DFT results

According to PBEsol, RbTlHg2Sb2 [P-3m1, No. 164] has an enthalpy of formation of -0.17 eV per atom.

At the r2SCAN+D3(BJ) level, C4H16Cl4FeN2 [P2_1/c, No. 14] (1 GPa) shows a cell volume per atom of 10.3 A^3/atom. In the lab, C4H16Cl4FeN2 (P21/c) at ambient pressure shows a volume of 11.92 Å³/atom (173 K, diffraction).

According to LDA, PtCu [C2/m, No. 12] (remark: doubtful: it includes the strain energy of another functional's geometry) has an enthalpy of formation of -0.08 eV per atom.

According to HSE12s, MgSc2Ir [P4/mmm, No. 123] has a calculated bandgap energy of 0.00 eV.

According to SevenNet-0 (machine-learned potential), LaYFe2CSi2 [Cm, No. 8] (uniaxial strain ε = +1.2% along [010]) has an energy relative to the unstrained structure of 0.849 meV/atom and a σ_uniaxial (tensile > 0) of 1.390 GPa.

At the PBEsol level, Lu2FeGaC [P4/mmm, No. 123] shows a cell volume per atom of 16.2 A^3/atom.

According to HSE06, TiIrRhGa [I-4m2, No. 119] has a calculated bandgap energy of 0.00 eV.

According to HSE03, Hf3Zr2MnGaSb2 [Amm2, No. 38] (without spin polarization) has a density of electronic states g(E) within roughly 0.4 eV on either side of the Fermi level of 0.491 states/eV per atom and an energy relative to the FM-initialized state of 3313 meV per Mn atom.

According to rSCAN, Ti5In4Ge [P4/mmm, No. 123] has a density of electronic states g(E) within roughly 0.2 eV on either side of the Fermi level of 0.683 states/eV per atom.

At the r2SCAN level, Pb7Se6Te [C2/m, No. 12] shows a cell volume per atom of 30.2 A^3/atom.

At the PBEsol level, BiAlF6 [R-3, No. 148] (remark: doubtful: two programs disagree under PBEsol) shows a k (193 nm) of 0.829.

According to PBEsol, Bi3SbSe3 [P2_1/m, No. 11] has a cell volume per atom of 31.3 A^3/atom.